Computed values

crystal, space group, case, theory, remark, formation energy from the elements [eV atom⁻¹], measured
LaCoNiGa5, C2/m, -, r²SCAN+rVV10, doubtful: it includes the strain energy of another functional's geometry, -0.51, -
In7P4As3, R3m, R3m order with 43% unlike pairs, MS0, -, -0.25, -
Co2Rh5Mn, I4/mmm, -, MACE-MPA-0 (machine-learned potential), -, -0.03, -
RhHf2, I4/mmm, -, DFT (r2SCAN), -, -0.66, RhHf2 (Fd-3m): formation enthalpy = -201 kJ/mol (give or take 0.016)